We ran DFT (LDA) on face-centered cubic Pt and found that its density of states within about 0.4 eV of the Fermi level is 1.492 states/eV per atom.

When NaCl-type BaO is calculated with DFT (PBE), the volume is 21.6 Å³ per atom.

When VNb2CN2 (I4/mmm) is calculated with DFT (LDA), the density of states within about 0.2 eV of the Fermi level is 0.535 states/eV per atom.

When tetragonal Ga2PN (P-4m2) is calculated with PET-OMAD-S (machine-learned potential), the elastic constant C44 is 79.81 GPa, the Poisson's ratio (Hill average) is 0.258, the Vickers hardness (empirical estimate) is 9.950 GPa, the longitudinal speed of sound in a polycrystal is 6.369 km/s, the transverse speed of sound in a polycrystal is 3.635 km/s and the elastic Debye temperature is 483.9 K.

When chalcopyrite GaP0.5As0.5 is calculated with PET-OMAD-S (machine-learned potential), the bulk modulus is 71 GPa.

We ran PBE+D4 on tetragonal ZnGa2Se4 (zinc gallium selenide) (I-4) (lattice fixed to that of ZnGa2S4) and found that its hole mass (harmonic mean over directions) is 0.234 m_e.

When B20 RuSi is calculated with revTPSS, the theoretical band gap is 0.26 eV. In the lab, it shows a band gap of 0.26 eV (electrical transport).

We ran DFT (PBEsol) on MgGeN2 (P3m1) (+3% biaxial strain in the (0001) plane) and found that its strain normal to the (0001) plane is -1.493 %.

When rock-salt NaF (Fm-3m) is calculated with DFT (PBEsol), the lattice constant a is 4.628 Å, the density is 2.813 g/cm³, the mean distance to the nearest neighbour is 2.314 Å and the mean distance from F to its 6 nearest neighbours is 2.314 Å. In the lab, it shows a = 4.6 Å and a density of 2.79 g/cm³ (cubic, single crystal, 298 K).

We ran hybrid DFT (HSE06) on SnSi3 (P-4m2) (-2.4% uniaxial strain along [100], other dimensions held) and found that its theoretical smallest direct gap is 0.778 eV.

When rock-salt BaSe (Fm-3m) is calculated with DFT (PBEsol), the bulk modulus is 40 GPa. When BaSe (Fm-3m) is measured, the bulk modulus is 41.5 GPa.

When cubic intermetallic Li2MgPb (Fm-3m) is calculated with WC, the density of states within about 0.2 eV of the Fermi level is 0.248 states/eV per atom and the mean Fermi velocity is 8.489 10⁵ m/s.

When tetragonal intermetallic Ti2Cd (I4/mmm) (+0.8% (001) biaxial strain) is calculated with DFT (PBEsol), the strain normal to the (001) plane is -0.870 %.

When hexagonal HfTa3B8 (hafnium tantalum boride) (P6/mmm) is calculated with PET-OMAD-S (machine-learned potential), the elastic Debye temperature is 623.2 K.

When NbSiC2 (P-4m2) is calculated with AM05, the density of states within about 0.2 eV of the Fermi level is 0.654 states/eV per atom and the mean Fermi velocity is 3.407 10⁵ m/s.

We ran DFT (PBEsol) on defect chalcopyrite Al2HgSe4 and found that its elastic constant C33 is 53.70 GPa, its elastic constant C44 is 29.62 GPa, its Poisson's ratio (Hill average) is 0.267, its longitudinal speed of sound in a polycrystal is 3.450 km/s, its transverse speed of sound in a polycrystal is 1.945 km/s and its elastic Debye temperature is 219.3 K.

We ran DFT (PBEsol) on zinc blende AlP (F-43m) and found that its lattice constant a is 5.471 Å, its density is 2.351 g/cm³, its mean distance to the nearest neighbour is 2.369 Å, its shortest distance from P to its first shell of neighbours is 2.369 Å and its longest distance from P to its first shell of neighbours is 2.369 Å. Measurements on AlP (F-43m) find a = 5.463 Å (zincblende, 300 K) and a density of 2.4 g/cm³ (cubic, 300 K).

We ran hybrid DFT (HSE06) on trigonal B3As2Bi (P3m1) and found that its theoretical smallest direct gap is 1.414 eV.

We ran DFT (r2SCAN) on KF (Fm-3m) and found that its theoretical band gap is 6.94 eV. As measured, it has a band gap of 10.8 eV (rock salt, mostly low-temperature values).

We ran PET-OMat-S (machine-learned potential) on trigonal YGaN2 (yttrium gallium nitride) (P3m1) and found that its volume is 15.2 Å³ per atom.

When trigonal Al3P2As (P3m1) is calculated with PET-OMAD-S (machine-learned potential), the energy of formation is -0.52 eV per atom.

When TaNbC2 (P-3m1) is calculated with DFT (PBEsol), the volume is 11.6 Å³ per atom.

When wurtzite MgSe is calculated with DFT (PBEsol), the density is 3.280 g/cm³, the mean distance to the nearest neighbour is 2.569 Å, the lattice constant a is 4.220 Å, the lattice constant c is 6.782 Å and the mean distance from the Mg site to its 4 nearest neighbours is 2.571 Å. In experiments on it, a = 4.145, c = 6.723 Å (hexagonal). In experiments on MgSe (rock salt, Fm-3m), the density is 4.21 g/cm³.

When tetragonal Mo2TaWN2 (molybdenum tantalum tungsten nitride) (P4mm) is calculated with revPBE, the density of states within about 0.2 eV of the Fermi level is 0.370 states/eV per atom.